First-principles data

La₆SbAs₂S₃ [C2/m] by r2SCAN+rVV10 → computed band gap 0.0 eV
MnGa4O8 [C2/m] by r2SCAN+U → Mn local moment 2.61 μ_B
Ta₅VRu₆ [Immm] by r2SCAN meta-GGA → Ta–Ru nearest-neighbor distance 2.62 Å, V–Ru nearest-neighbor distance 2.79 Å
double perovskite Sr₂ScTaO₆ [P2₁/c] by r2SCAN meta-GGA → cell volume per atom 13 A^3/atom
Zr2CoNi6 [C2/m] by r2SCAN meta-GGA → (ρλ)_max (worst transport axis) 15.1 ×10⁻¹⁶ Ω m², transport spin polarization P_t 9 %
CaPdP [I4₁md] by r2SCAN meta-GGA → imaginary part of the interband dielectric function at 3 eV 7.6, imaginary part of the interband dielectric function at 5 eV 5.4
Zr3As2P [Immm] by r2SCAN meta-GGA → V_zz at the As nucleus -3.16 ×10²¹ V/m², η_Q(As) 0.02, magnitude of e²qQ/h at the As site 23.7 MHz, highest As NQR frequency 11.9 MHz, V_zz at the P nucleus 1.78 ×10²¹ V/m², η_Q(P) 0.22
AgAlO2 [R3m] by HSE06 hybrid DFT → computed smallest valence-to-conduction band separation at the same k-point 3.21 eV, bandgap calculated with spin–orbit coupling (SOC) 2.53 eV [experimental value: AgAlO2 (Pna21): band gap = 2.83 eV]
CsYbTe4 [P4/nbm] by r2SCAN+rVV10 → B_0 29 GPa
PbO [Cmcm] by r2SCAN+rVV10 → Pb–O nearest-neighbor distance 2.22 Å
RbLaCdSe₃ [Cmcm] by r2SCAN+rVV10 → mean Rb Bader volume 29.1 Å3, mean La Bader volume 21.9 Å3, mean Cd Bader volume 20.7 Å3, mean Se Bader volume 39.4 Å3
CuMg₂InS₄ [I4̄2m] by GW (G0W0 from r2SCAN) → Z_VBM 0.69, CBM quasiparticle weight Z 0.79